Calculated properties

SevenNet-l3i5 (machine-learned potential) predicts that Al3PAsSb [P3m1, trigonal] has a bulk modulus of 60 GPa. DFT (PBE) predicts that SnGeSi4N8 [R3m] has a volume of 9.6 Å³ per atom. DFT-LDA gives GeSi2O6 [C2] (+2.4% uniaxial strain along [001]) (remark: doubtful) a hole mass (harmonic mean over directions) of 3.694 m_e. DFT (PBEsol) predicts that Sr2TiFeO6 [Fm-3m, cubic] (+1.5% strain applied along the [110] axis) (remark: doubtful) has a net moment of 0.20 μB per atom. hybrid DFT (HSE06) predicts that WReS2Se2 [P-3m1] has a calculated band gap of 0.00 eV. DFT (PBE) predicts that calcite-type cobalt carbonate (+3% strain applied along the [0001] axis) has a largest spin moment on one atom of 2.494 μB, an energy relative to the unstrained cell of 2.918 meV/atom and a uniaxial stress, positive in tension of 3.294 GPa. DFT (r2SCAN) predicts that NbMo2 [P-3m1, trigonal] (biaxial ε∥ = +1.2%, (0001) plane) has a lattice constant a of 4.557 Å, a lattice constant c of 2.754 Å, a density of 9.546 g/cm³, a mean distance to the nearest neighbour of 2.754 Å, a shortest distance from Mo to its first shell of neighbours of 2.754 Å and a longest distance from Mo to its first shell of neighbours of 2.793 Å. DFT (r2SCAN) predicts that K3NaW2O6 [P-3] has a volume of 20.4 Å³ per atom. DFT (PBE) predicts that Sr2RuNbO6 [P4/mmm] (at 1.5 GPa) has a density of states within about 0.2 eV of the Fermi level of 0.339 states/eV per atom, a spin polarisation near the Fermi level of 3.15 % and a largest spin moment on one atom of 0.135 μB. In experiments on unstrained AlSb (F-43m), the smallest direct gap is 2.3 eV. GW (G0W0@PBE) predicts that cubic aluminum antimonide (-0.8% strain applied along the [110] axis) has a calculated smallest direct gap of 2.312 eV. DFT (PBE) gives ordered Sn0.25Ge0.75 [R3m, rhombohedral] (-1% strain applied along the [0001] axis) a density of states within about 0.2 eV of the Fermi level of 0.080 states/eV per atom, an energy relative to the unstrained cell of 0.869 meV/atom and a uniaxial stress, positive in tension of -0.999 GPa. DFT (PBE) predicts that Ge2ZrTiO6 [P4mm, tetragonal] has a calculated smallest direct gap of 2.384 eV. DFT-LDA predicts that PdNi3Ge2Si2 [Pm] (+2.4% biaxial strain in the (100) plane) has a volume of 13.3 Å³ per atom. PET-OMat-S (machine-learned potential) predicts that NaLiAu2Te2 [P-3m1, trigonal] (remark: without LO-TO splitting) has a top optical phonon of 169 cm⁻¹. DFT (PBEsol) predicts that SrPbZr2O6 [I-42m, tetragonal] has a lattice constant a of 5.758 Å, a lattice constant c of 8.352 Å, a density of 6.876 g/cm³, a mean distance to the nearest neighbour of 2.193 Å, a shortest distance from O to its first shell of neighbours of 2.088 Å and a longest distance from O to its first shell of neighbours of 2.090 Å. LAK gives InAl2As3 [I-4m2, tetragonal] (at the lattice parameters of InAl2Sb3) a calculated smallest direct gap of 0.361 eV. optB88-vdW predicts that ordered ZrS1.25Te0.75 [Pm, monoclinic] (remark: doubtful: it includes the strain energy of another functional's geometry) has an energy of formation of -1.48 eV per atom. DFT (PBEsol) predicts that TaVO5 [P2/m, monoclinic] (at 5 GPa) has a longest distance from O to its first shell of neighbours of 2.058 Å and a change in volume of -4.518 %. r²SCAN+rVV10 predicts that half-Heusler niobium iron antimonide has a shear modulus (Hill average) of 90.64 GPa, a Young's modulus (Hill average) of 233.1 GPa, an elastic constant C11 of 347.2 GPa, an elastic constant C12 of 98.67 GPa and an elastic constant C44 of 73.23 GPa. In the lab, BaSrTi2O6 (alloy, Pm-3m) shows a band gap of 3.46 eV (film, optical absorption edge). hybrid DFT (HSE06) predicts that BaSrTi2O6 (BST50) [Cmmm, orthorhombic] (at the lattice parameters of BaSrHf2O6) has a calculated band gap of 2.81 eV. DFT (PBE) gives WNiCuAl [P4mm, tetragonal] a lowest optical phonon at the zone centre (negative if imaginary) of 131.6 cm⁻¹. TPSS gives ZnCu2P2 [I4/mmm, tetragonal] a density of states within about 0.2 eV of the Fermi level of 0.309 states/eV per atom. DFT (PBEsol) predicts that ordered Ge0.25Si0.75O2 [C2, monoclinic] has a shortest distance from Ge to its first shell of neighbours of 1.741 Å and a longest distance from Ge to its first shell of neighbours of 1.743 Å. DFT (PBE) predicts that AgAu2N [P4/mmm] (+0.5% biaxial strain in the (001) plane) has a mean in-plane stress, positive in tension of 1.144 GPa. r²SCAN+D3(BJ)-ATM predicts that In2S2Se [P-3m1, trigonal] has a volume of 27.3 Å³ per atom. DFT (r2SCAN) gives ScAl3O6 [R3] (remark: doubtful) a hole mass (harmonic mean over directions) of 1.047 m_e. EAM (force field) gives WMo [Cmmm] (-1.5% biaxial strain in the (001) plane) (remark: without LO-TO splitting) a top optical phonon of 267 cm⁻¹. DFT (PBEsol) gives Ti3Zn [Pm-3m] a density of 5.587 g/cm³, a mean distance to the nearest neighbour of 2.800 Å, a lattice constant a of 3.960 Å and a mean distance from the Zn site to its 12 nearest neighbours of 2.800 Å. SevenNet-l3i5 (machine-learned potential) gives Hf2CN [P4/mmm, tetragonal] (at the lattice parameters of Ti2CN) an elastic constant C44 of 164.1 GPa. DFT (PBEsol) predicts that ordered Mg0.25Zn0.75O [P3m1, trigonal] (biaxial ε∥ = -3.6%, (11-20) plane) has a strain normal to the (11-20) plane of 4.362 %. DFT (r2SCAN) predicts that Mg4As2O9 [P-3, trigonal] (at 2 GPa) (remark: doubtful) has a hole mass (harmonic mean over directions) of 2.415 m_e. DFT (PBE) gives Ti8BiO7 [Cmmm, orthorhombic] (biaxial ε∥ = +2.4%, (001) plane) a calculated band gap of 0.00 eV.